Calculated properties

* BeSeO (space group P213): DFT (PBEsol) mean electronic relative permittivity 10.91, long-wavelength refractive index (mean over directions) 3.303, birefringence (extraordinary less ordinary index) 0.000
* Cd2Zn3S2Te3 (space group R3m, #160), (11-20) surface plane, 4.2 Å film: DFT (PBEsol) surface energy 0.22 J/m2
* Zn3STe2 (space group P63mc): HSE06 hybrid DFT calculated widest gap near the Fermi level 1.335 eV, calculated gap between filled and empty levels 1.335 eV
* LaAuZn2 (space group Cmcm, #63), (001) surface plane, 13.5 Å film: r2SCAN meta-GGA work function 3.93 eV
* FeCo4Ni3 (space group R3m, #160), (11-20) surface plane, 4.9 Å film: DFT (PBEsol) net moment 1.50 μB/atom
* Li14MnCuO9 (space group P3): PBEsol+DMFT largest lasting moment of a d shell in the paramagnet 4.692 μB, largest instantaneous moment of a d shell 4.722 μB
* Zr2AuGe2 (space group P4/mbm), (100) surface, 6.8 Å film: rev-vdW-DF2 (remark: doubtful: it includes the strain energy of another functional's geometry) surface energy 1.72 J/m2
* Ir2GeB2 (space group I4/mmm, #139): DFT (PBEsol) density of states within about 0.4 eV of the Fermi level 0.369 states/eV per atom
* TaRhAl2 (space group P4/mmm, #123), (110) surface plane, 4.1 Å film: PBEsol+DMFT largest lasting moment of a d shell in the paramagnet 0.038 μB, largest instantaneous moment of a d shell 1.094 μB, mass enhancement of the quasiparticles 1.040
* La4Sc, (110) thin film, about 8 Å thick ({100} on the underlying cubic axes), with Gd for the outermost La: DFT (PBEsol) mean distance to the nearest neighbour 3.299 Å, height between the outermost atoms 4.791 Å, distance from a replaced site to the nearest atom of the rest of the film 3.254 Å
* Hf6MnAs2 (space group P31m, #157), neutral Mn-on-Hf antisite (14-fold site), 27-atom cell: PBEsol+DMFT largest lasting moment of a d shell in the paramagnet 1.828 μB, largest instantaneous moment of a d shell 2.624 μB
* KHSe3 (space group P-1): r2SCAN meta-GGA calculated smallest direct gap 1.431 eV
* BaIr2BAs (space group I4mm): vdW-DF-C09 density of states within about 0.4 eV of the Fermi level 0.336 states/eV per atom
* HfSnS4 (space group Pmc21, #26): TASK hole mass (harmonic mean over directions) 1.009 m_e
* Co2CuSn4 (space group R-3m, #166): r2SCAN+rVV10 density of states within about 0.2 eV of the Fermi level 0.505 states/eV per atom
* Mg3Y3Cu2Ga (space group P-62m, #189): DFT (PBEsol) bulk modulus 64 GPa
* BaPd2Al (space group R-3m, #166), Pb on the Al site, 1 in 8: vdW-DF3-opt2 density of states within about 0.4 eV of the Fermi level 0.491 states/eV per atom
* SrRh2As2 (space group P21/c, #14): r2SCAN+SOC density of states within about 0.4 eV of the Fermi level 0.397 states/eV per atom
* Co4Pd (space group R-3m), (11-20) surface, 7.6 Å film: r2SCAN meta-GGA density of states within about 0.2 eV of the Fermi level 0.740 states/eV per atom, spin polarisation near the Fermi level -63.70 %, largest spin moment on one atom 2.133 μB
* MnSbSe2Br (space group Pnma), (001) surface, 12.7 Å film: DFT (PBEsol) (remark: not the ground state) surface energy 0.29 J/m2
* GaSe (gallium selenide), 2D sheet: r2SCAN meta-GGA electron affinity 3.71 eV
* chalcopyrite silver aluminum telluride, Cr on the Al site, 1 in 10: HSE12 calculated widest gap near the Fermi level 1.355 eV, net spin moment of the cell 3 μB, largest spin moment on one atom 3.657 μB; vs experiment: undoped AgAlTe2 (I-42d): band gap 2.35 eV
* K2Y4Cu4Se9 (space group C2/m, #12), neutral Cu vacancy (5-fold site), 38-atom cell: DFT (PBEsol) (remark: doubtful: it relaxed to a cell whose proportions differ from the given one's by over 8%) calculated widest gap near the Fermi level 0.544 eV, calculated gap between filled and empty levels 0.000 eV
* cinnabar-type mercuric oxide, Se on the O site, 1 in 12: vdW-DF2 substitution energy 1.08 eV
* AgBiF4 (space group P4/mmm, #123), (101) surface plane, 6.5 Å film: HSE06 hybrid DFT electron affinity 3.20 eV
* CoVO4 (space group Cmcm, #63), (110) surface plane, 13.5 Å film: DFT (PBEsol) (remark: doubtful) electron affinity 4.39 eV
* CdHg2ZnS4 (space group I-42m), (100) surface, 8.6 Å film: HSE06 hybrid DFT ionization energy 6.91 eV
* Pt5Se7Te3 (space group P1), Sb substituting for Te (site 3 of 3), 1 in 6: r2SCAN+D3(BJ) lattice constant a 3.840 Å, lattice constant b 6.392 Å, lattice constant c 14.24 Å, mean distance from the doped site to its 3 nearest neighbours 2.646 Å, change in volume per atom -0.795 %
* Na2HfI6, neutral Na vacancy in a sheet, 36-atom cell: DFT (PBEsol) work function 6.44 eV
* ZrNi2Si2 (space group I4/mmm, #139), Sb on the Si site, 1 in 10: optPBE-vdW density of states within about 0.4 eV of the Fermi level 0.587 states/eV per atom
* YbOBr (space group P4/nmm): HSE06+D3(BJ) (remark: 4f levels left out) calculated gap between filled and empty levels 5.542 eV
* MoNiP (space group Pnma, #62), (001) surface plane, 10.4 Å film: HSE06 hybrid DFT calculated band gap 0.00 eV; vs experiment: bulk MoNiP (Fe2P type, P-62m): band gap 0 eV (a metal, no gap)